PBEsol predicts that AlGa3P2As2 in R3m has a volume per atom of 21 A^3/atom.
MACE-MPA-0 (machine-learned potential) gives trigonal Al4N2AsSb in P3m1 a volume per atom of 17 A^3/atom.
r²SCAN+D3(BJ) predicts that C10H14O4Pt in P-1 (at 2 GPa) has a volume per atom of 8 A^3/atom. As measured, C10H14O4Pt (P-1) at ambient pressure has a volume of 9.54 Å³/atom (200 K, diffraction).
PBEsol gives orthorhombic Nb3Ru5Ni4 in Pmmm a volume per atom of 13 A^3/atom.
PET-OMat-S+D3(BJ) (machine-learned potential) gives orthorhombic CTe2 in Pnma a volume per atom of 32 A^3/atom.
SCAN predicts that hexagonal YAuO2 in P6_3/mmc (under uniaxial strain of -1.5% in the [11-20] direction) has a volume per atom of 16 A^3/atom.
LDA gives monoclinic CH7N7O4 in Pc (4.5 GPa) a volume per atom of 7 A^3/atom. In the lab, CH7N7O4 (Pc) at ambient pressure shows a volume of 9.59 Å³/atom (293 K, diffraction).
r2SCAN gives Ba3RhC3N3 in P63/m (at 4 GPa) a volume per atom of 20 A^3/atom.
PBEsol predicts that LaCu3As2 in P-3m1 has a volume per atom of 17 A^3/atom.
r2SCAN gives tetragonal Ti6MnCo in I4/mmm (4.5 GPa) a volume per atom of 15 A^3/atom.
vdW-DF-C09 predicts that monoclinic AgZn2InSe4 in Pm has a volume per atom of 26 A^3/atom.
MACE-MPA-0+D3(BJ) (machine-learned potential) gives monoclinic Mg2CdI6 in C2/m a volume per atom of 34 A^3/atom.
MACE-MPA-0 (machine-learned potential) predicts that Si3C2Sn in P3m1 has a volume per atom of 16 A^3/atom.
SevenNet-0 (machine-learned potential) predicts that orthorhombic LaPtNi3Pd in Imma has a volume per atom of 16 A^3/atom.
MACE-MPA-0 (machine-learned potential) predicts that Y2HfScZn12 in P-6m2 has a volume per atom of 18 A^3/atom.
PET-MAD-S 1.6 (machine-learned potential) predicts that monoclinic CaPb2Te3 in C2/c has a volume per atom of 34 A^3/atom.
r2SCAN gives In3PAsSb in Pm (-1% biaxial strain in the (001) plane) a volume per atom of 29 A^3/atom.
HSE06 predicts that RbPH in P1 has a volume per atom of 29 A^3/atom.
HSE06+D3 gives triclinic C4H5NO4S in P-1 ((001)-plane biaxial strain: +3%) a volume per atom of 10 A^3/atom. When unstrained C4H5NO4S (P-1) is measured, the volume is 10.29 Å³/atom (150 K, diffraction).
LDA predicts that Cd3HgS4 in Amm2 (-1.5% biaxial strain in the (010) plane) has a volume per atom of 25 A^3/atom.
PET-OMAD-S (machine-learned potential) predicts that monoclinic Cs4InCuAs2 in C2/m has a volume per atom of 35 A^3/atom.
MACE-MPA-0+D3(BJ) (machine-learned potential) predicts that triclinic Hf2ZrSnS8 in P1 (0.5 GPa) has a volume per atom of 22 A^3/atom.
LDA gives trigonal Hg2ZnS3 in P-3m1 a volume per atom of 18 A^3/atom.
MACE-MPA-0 (machine-learned potential) predicts that tetragonal Mn6ZnSiN2 in P4/mmm has a volume per atom of 11 A^3/atom.
PBEsol gives tetragonal Fe7Ir in I4/mmm a volume per atom of 12 A^3/atom.
r²SCAN+D3(BJ) gives triclinic C14H12Cl6Si2 in P-1 (remark: doubtful: the cell isn't fully relaxed) a volume per atom of 13 A^3/atom. As measured, it has a volume of 13.78 Å³/atom (293 K, diffraction).
MACE-MPA-0 (machine-learned potential) predicts that tetragonal Sn2TiPbO6 in P4mm (remark: doubtful: it relaxed to a cell whose proportions differ from the given one's by over 8%) has a volume per atom of 15 A^3/atom.
r2SCAN predicts that trigonal Na3BiAs6Se12 in P-3 has a volume per atom of 28 A^3/atom.
rVV10 gives tetragonal Co3Al4 in I4/mmm ((001)-plane biaxial strain: +1.5%) a volume per atom of 13 A^3/atom.
HSE06 predicts that cubic MgCoAl4O8 in F-43m has a volume per atom of 9 A^3/atom.
HSE12s gives In4CuO7 in C2/m (at 4 GPa) a volume per atom of 13 A^3/atom.
mBEEF predicts that wurtzite BP has a volume per atom of 12 A^3/atom. In experiments on BP (F-43m), the volume is 11.68 Å³/atom (diffraction).